DFT results

At the GGA-PBE level, Ge<sub>3</sub>Te<sub>2</sub>Se in P3m1 shows an atomic volume of 26.6 Å^3/atom.

According to r2SCAN+rVV10, CsAuCl<sub>4</sub> (caesium tetrachloroaurate) in C2/c has an atomic volume of 30.1 Å^3/atom.

At the GGA-PBE level, vacancy-ordered double perovskite Cs2RuCl6 in Fm-3m shows an atomic volume of 32.6 Å^3/atom.

At the GGA-PBE level, Mn<sub>5</sub>O<sub>8</sub> in F-43m shows an atomic volume of 10.6 Å^3/atom. Measurements on Mn5O8 (C2/m) find a volume of 10.42 Å³/atom (diffraction).

At the r2SCAN meta-GGA level, NdFeO3 in R-3c shows an atomic volume of 11.8 Å^3/atom. Experimentally, NdFeO3 (Pnma) has a volume of 11.82 Å³/atom (293 K, diffraction).

At the GGA-PBEsol level, Na2PdP in R3m shows an atomic volume of 19.2 Å^3/atom.

At the r2SCAN+U level, NiPtO3 in R3c shows an atomic volume of 10.4 Å^3/atom.

According to r2SCAN meta-GGA, LiIn<sub>2</sub> in P6<sub>3</sub>/mmc has an atomic volume of 25.7 Å^3/atom.

At the GGA-PBE level, CeZrV2Ge2 in P21/m shows an atomic volume of 18.1 Å^3/atom.

According to HSEsol, K<sub>2</sub>AuSb in Cmcm has an atomic volume of 33.1 Å^3/atom.

At the GGA-PBE level, V<sub>3</sub>Re<sub>5</sub> in Cmmm shows an atomic volume of 14.3 Å^3/atom.

At the r2SCAN meta-GGA level, La<sub>2</sub>ZnGe<sub>3</sub> in P6/mmm shows an atomic volume of 23.2 Å^3/atom.